SiO2 (space group P212121)
functional: Vashishta (force field)
V/N: 13.5 A^3/atom
measured: volume 15.57 Å³/atom (diffraction)

ordered Ba<sub>0.5</sub>Sr<sub>0.5</sub>NbO<sub>3</sub> (space group P4/mmm)
functional: r2SCAN
V/N: 13.5 A^3/atom